Simulation summary

C6H4O2NCl (nitrochlorobenzene) (#2); HSE06; calculated band-gap energy 4.1 eV
Sc2Ti2GeSi (#99); r²SCAN; calculated band-gap energy 0.0 eV
Zn2TiO4 (zinc orthotitanate) (#74); HSE06; calculated band-gap energy 3.2 eV [observed: Zn2TiO4 (cubic inverse spinel, Fd-3m): optical gap = 3.56 eV (direct Tauc plot, phase assigned within multiphase powder, diffuse reflectance Tauc plot)]
Cs4ZnP2 (R-3m); r2SCAN+rVV10; calculated band-gap energy 1.1 eV
ZnP2 (zinc diphosphide) (#33); HSE06; calculated band-gap energy 2.2 eV [observed: ZnP2 (β): band gap = 1.6 eV (single crystal, direct, forbidden transition, E perpendicular to c, optical absorption)]
Fr2NaAsO4 (P21/m); HSE06; calculated band-gap energy 5.1 eV
RbNiFeF6 (#149); HSE06; calculated band-gap energy 4.4 eV
TiRhIr2Al4 (#166); r²SCAN; calculated band-gap energy 0.0 eV
BaSr2(PO4)2 (#166); HSE06; calculated band-gap energy 7.4 eV
SrMg3Ge2 (#12); r²SCAN; calculated band-gap energy 0.0 eV
K2UI5 (#62); HSE06; calculated band-gap energy 2.9 eV
RbCuZrS3 (#63); HSE06; calculated band-gap energy 1.5 eV [observed: band gap = 1.44 eV (diffuse reflectance)]
Mg6NiCoO8 (P4/mmm); HSE06; calculated band-gap energy 4.5 eV
Ce2SeBr2 (R-3m); HSE06; calculated band-gap energy 0.0 eV
TaTcIrGa (F-43m); r²SCAN; calculated band-gap energy 0.0 eV
Ba2Ag2TeSeF2 (#99); HSE06; calculated band-gap energy 2.2 eV
C15H9Br2NO3 (#2); HSE06; calculated band-gap energy 2.5 eV
RhIr2Ga3 (#123); r²SCAN; calculated band-gap energy 0.0 eV
Zr4Ni2H9 (#2); HSE06; calculated band-gap energy 0.0 eV
MgCoRuGe (#216); r²SCAN; calculated band-gap energy 0.0 eV
ZnTiWO6 (P-31c); HSE06; calculated band-gap energy 4.1 eV
RbKVSe2S (C2/m); HSE06; calculated band-gap energy 1.9 eV
Mo2AlGe3 (P1); r²SCAN; calculated band-gap energy 0.0 eV
CuFeCl4 (#112); HSE06; calculated band-gap energy 2.0 eV